Ti<sub>2</sub>Al<sub>3</sub>Ir<sub>3</sub> (R-3m, No. 166) / HSE06 / calculated band gap: 0.00 eV
Cd<sub>2</sub>SnPbPAs<sub>3</sub> (P1, No. 1), (001)-plane biaxial strain: +3%, cell clamped out of plane / r2SCAN / calculated band gap: 0.00 eV
ordered Si<sub>0.5</sub>Ge<sub>0.5</sub> (I-4, No. 82), in the SiSn lattice / vdW-DF / calculated band gap: 0.00 eV; vs measured: Si0.5Ge0.5 (alloy, amorphous): optical gap 1.45 eV (film, hydrogenated a-Si,Ge:H, about 50 at.% Ge, glow discharge, Tauc plot)
Bi<sub>3</sub>NbO<sub>7</sub> (C222<sub>1</sub>, No. 20), +0.8% biaxial strain parallel to (010) / DD-RSH-CAM / calculated band gap: 3.40 eV
delafossite copper(I) ferrite / PBEsol (remark: doubtful: it relaxed to a cell whose proportions differ from the given one's by over 8%) / calculated band gap: 0.00 eV; vs measured: band gap 1.5 eV (delafossite, indirect, approximate)
Ti6Co5Cu (Immm) / r2SCAN / calculated band gap: 0.00 eV
FeS<sub>6</sub>F<sub>2</sub> (P-1, No. 2), magnetic moments reversed on every other (010) plane / r²SCAN0 / calculated band gap: 3.45 eV
MgHg<sub>2</sub>Zn<sub>3</sub>Te<sub>6</sub> (Pmm2, No. 25), 3 GPa / DSH+SOC / calculated band gap: 1.63 eV
high-temperature hexagonal barium monoaluminate, uniaxial [0001] strain of +2.4% / HSE06 / calculated band gap: 5.63 eV; vs measured: BaAl2O4 (P63): optical gap 6.5 eV (roughly, at 10 K, by ultraviolet excitation spectroscopy, on a powder)
Sr<sub>2</sub>OPo (P4/nmm, No. 129) / WC / calculated band gap: 1.78 eV
Y5Ge3 (P63/mcm) / rSCAN / calculated band gap: 0.00 eV; vs measured: band gap 0 eV (metallic, no gap)
joséite-B (Bi<sub>4</sub>Te<sub>2</sub>S), in the Sb<sub>4</sub>Te<sub>2</sub>S lattice / r²SCAN+D3(BJ) / calculated band gap: 0.00 eV
Au2HgSiSeTe3 (P1) / TPSSh (remark: doubtful) / calculated band gap: 0.63 eV
Si<sub>3</sub>Ge<sub>4</sub> (C2/m, No. 12) / HSE06 / calculated band gap: 1.11 eV
C12F8AuN5O3 (C2) / CAM-B3LYP / calculated band gap: 6.15 eV
beta-tin elemental silicon (I4<sub>1</sub>/amd, No. 141) / HSE12 / calculated band gap: 0.00 eV; vs measured: Si (phase not stated): band gap 1.12 eV (298 K, indirect, bulk)
VRe7 (P4/mmm) / HSE06 / calculated band gap: 0.00 eV
stannite CCdTS (I-42m, No. 121), uniaxial [100] strain of +1% / HSE06 / calculated band gap: 1.22 eV; vs measured: unstrained Cu2CdSnS4 (tetragonal, I-42m): band gap 1.4 eV
MgCdHg4Se2Te4 (C2) / HSE06 / calculated band gap: 2.09 eV
K<sub>2</sub>SrCd<sub>2</sub>Te<sub>4</sub> (C2/m, No. 12), -2.4% biaxial strain parallel to (010) / sX-LDA / calculated band gap: 1.51 eV
In2Ga2BAs5 (Cm), +2% uniaxial strain along [100] / HSE06 / calculated band gap: 0.76 eV
Ga<sub>2</sub>AsBi (I-42d, No. 122), 4.5 GPa / WC / calculated band gap: 0.00 eV
NaBaLaBr6 (P3) / evGW0@r²SCAN / calculated band gap: 6.66 eV
Sr<sub>2</sub>LiAuIn<sub>4</sub> (Amm2, No. 38) / HSE06 / calculated band gap: 0.00 eV
InGaAlS<sub>3</sub> (Cm, No. 8) / r²SCAN+D3(BJ) / calculated band gap: 1.91 eV
HfSiO4 (F-43m), -2.4% uniaxial strain along [110] / GLLB-SC / calculated band gap: 9.43 eV; vs measured: unstrained HfSiO4 (amorphous): band gap 6.0 eV
Nb<sub>5</sub>WCo<sub>4</sub> (P4/mmm, No. 123), uniaxial [001] strain of +0.75% / SOGGA / calculated band gap: 0.00 eV
BeCdHgTe3 (Cm) / LDA / calculated band gap: 0.51 eV
WTiTa2O8 (Cm) / TM / calculated band gap: 0.00 eV
C8H7SbTe2 (P21) / r²SCAN+rVV10 / calculated band gap: 0.72 eV
Cs<sub>2</sub>FeF<sub>5</sub> (P4/mmm, No. 123) / B1WC / calculated band gap: 3.93 eV
Cu2MnTiS4 (Fmm2), on the lattice of Cu2MnZrS4 / AM05 / calculated band gap: 0.70 eV